DFT results

When Cd7Pb (space group P4/mmm) is calculated with GGA-PBE, the mean atomic volume is 24.5 Å3/atom.

We ran PET-MAD-S 1.6 (machine-learned potential) on LiAlPI (space group P6_3mc) (+2% biaxial strain in the (0001) plane) and found that its mean atomic volume is 27.4 Å3/atom.

When GeC (space group P3m1) is calculated with optB88-vdW, the mean atomic volume is 12.5 Å3/atom.

When SnGeSiO6 (space group P2) is calculated with r²SCAN+rVV10, the mean atomic volume is 17.2 Å3/atom.

We ran GGA-PBE on PbCaRu2O6 (space group I-42m) (-2% uniaxial strain along [100]) and found that its mean atomic volume is 12.1 Å3/atom.

When Heusler ZrCu2Al (space group Fm-3m) is calculated with GGA-PBEsol, the mean atomic volume is 14.7 Å3/atom.

When ordered Mg0.5Zn0.5O (space group P-4m2) is calculated with GGA-PBEsol, the mean atomic volume is 11.9 Å3/atom.

We ran GGA-PBEsol on Ge2SiC (space group R3m) (at 12 GPa) and found that its mean atomic volume is 13.8 Å3/atom.

When PtLiGe2 (space group Pnnm) is calculated with SevenNet-l3i5 (machine-learned potential), the mean atomic volume is 16.3 Å3/atom.

When Au4N3Cl3 (space group C2) is calculated with PET-OMat-S (machine-learned potential), the mean atomic volume is 19.9 Å3/atom.

We ran r²SCAN on TaNb2C3 (space group Cm) and found that its mean atomic volume is 11.6 Å3/atom.

We ran GGA-PBE on IrPt3Si4 (space group Pm) (-2.25% biaxial strain in the (001) plane) and found that its mean atomic volume is 14.7 Å3/atom.

When GaAlNP (space group Pmm2) (-2% biaxial strain in the (001) plane) is calculated with DFT-LDA, the mean atomic volume is 14.6 Å3/atom.

When antifluorite Na2S (space group Fm-3m) is calculated with GGA-PBEsol, the mean atomic volume is 22.9 Å3/atom. As measured, Na2S (Fm-3m) has a volume of 23.39 Å³/atom (diffraction).

We ran r²SCAN on Ga3Al4P7 (space group R3m) (R3m order with 29% unlike pairs) and found that its mean atomic volume is 20.4 Å3/atom.

When CSi11 (space group C222) is calculated with r²SCAN, the mean atomic volume is 14.2 Å3/atom.

We ran MACE-MPA-0 (machine-learned potential) on CaCoNiAs2 (space group I-4m2) (-2% biaxial strain in the (110) plane) and found that its mean atomic volume is 16.3 Å3/atom.

When InGa3N3Sb (space group P3m1) (+2% biaxial strain in the (0001) plane) is calculated with rev-vdW-DF2, the mean atomic volume is 16.5 Å3/atom.

We ran GGA-PBE on ordered GaP0.5As0.25Sb0.25 (space group Amm2) (-3% uniaxial strain along [100]) and found that its mean atomic volume is 23.3 Å3/atom.

We ran DFT-LDA on 4H-ZnS and found that its mean atomic volume is 18.7 Å3/atom. Experiment gives ZnS (P63mc) a volume of 19.81 Å³/atom (4-layer polytype, diffraction).

When NbWSe4 (space group P-6m2) is calculated with optB86b-vdW, the mean atomic volume is 21.3 Å3/atom.

When ZrVN2 (space group Pmm2) is calculated with GGA-PBE, the mean atomic volume is 10.6 Å3/atom.

When Co3Cu3Sb2 (space group P4mm) is calculated with GGA-PBEsol, the mean atomic volume is 13.1 Å3/atom.

When Si2GeO6 (space group C222) (+2% biaxial strain in the (001) plane) is calculated with rigid-ion Morse (force field), the mean atomic volume is 15.1 Å3/atom.